Calculated properties

r²SCAN gives TlCaBr3 [Pnma, #62] a V/N of 34 Å^3/atom.
r2SCAN+rVV10 gives Ti2Ge [I4/mcm, #140] a V/N of 16 Å^3/atom.
r2SCAN+U predicts that SrNiO3 [P6_322, #182] has a V/N of 14 Å^3/atom.
r2SCAN+rVV10 predicts that Th3SiBi2 [Fddd, #70] has a V/N of 32 Å^3/atom.
HSEsol predicts that BiGeTe3 [P-31m] has a V/N of 33 Å^3/atom.
r²SCAN gives W4Mo5 [I4/mmm, #139] a V/N of 16 Å^3/atom.
r²SCAN predicts that NdNi3Ga2 [P-62m] has a V/N of 15 Å^3/atom.
r²SCAN predicts that Ni2Te3O8 [C2/c] has a V/N of 14 Å^3/atom.
r²SCAN gives MnPd5S [P4/mmm] a V/N of 15 Å^3/atom.
r²SCAN gives PrPdSb [P63/mmc] a V/N of 25 Å^3/atom.
r²SCAN gives Zr2ON2 [C2/m] a V/N of 12 Å^3/atom.
r²SCAN gives SrTa11Si24 [C2] a V/N of 15 Å^3/atom.
r²SCAN predicts that BaMg2O3 [Cmc2_1, #36] (no spin) has a V/N of 15 Å^3/atom.
r²SCAN gives NiCuSnSb [Pmma, #51] a V/N of 18 Å^3/atom.
r²SCAN predicts that Ba3In2O5F2 [I4/mmm] has a V/N of 17 Å^3/atom.
r²SCAN predicts that YHf3Ir2 [Fd-3m, #227] has a V/N of 21 Å^3/atom.
r²SCAN gives Pd2Cd [Pnma, #62] a V/N of 16 Å^3/atom.
HSE06+D3 predicts that Na2CdGe2Se6 [Cc] has a V/N of 26 Å^3/atom. As measured, it has a volume of 27.11 Å³/atom (296 K, diffraction).
r2SCAN+rVV10 gives YSbS3 [P21/c] a V/N of 25 Å^3/atom.
r2SCAN+rVV10 gives double perovskite Sr2AlSbO6 a V/N of 12 Å^3/atom.
r2SCANh gives α-AgGaO2 [R-3m, #166] a V/N of 12 Å^3/atom. In the lab, AgGaO2 (Pna21) shows a volume of 13.59 Å³/atom (293 K, diffraction).
r2SCAN+U predicts that CoSb2O6 [P-31m] has a V/N of 12 Å^3/atom. When CoSb2O6 (P42/mnm) is measured, the volume is 11.14 Å³/atom (diffraction).
HSE predicts that Sr3W2O9 [C2/c, #15] has a V/N of 13 Å^3/atom.
r2SCAN+rVV10 gives Sm2Te5 [Cmcm, #63] a V/N of 30 Å^3/atom.
r2SCAN+rVV10 gives AgZnGaTe3 [I-42d, #122] a V/N of 29 Å^3/atom.
r²SCAN gives SmNb2N4 [Pnma, #62] a V/N of 12 Å^3/atom.
r²SCAN predicts that Hf4ON [P2_1/c, #14] has a V/N of 15 Å^3/atom.
r²SCAN gives MnVO4 [Imma, #74] a V/N of 10 Å^3/atom.
r²SCAN predicts that Zr2Ni6Cu [C2/m, #12] has a V/N of 13 Å^3/atom.
r2SCAN+rVV10 predicts that La3Nb8O24 [C2/m, #12] has a V/N of 14 Å^3/atom.
r2SCAN+rVV10 gives CaCd2P2 [P-3m1] a V/N of 22 Å^3/atom. In experiments on it, the volume is 22.28 Å³/atom (diffraction).
r²SCAN gives BaSr3O4 [Pm-3m, #221] a V/N of 18 Å^3/atom.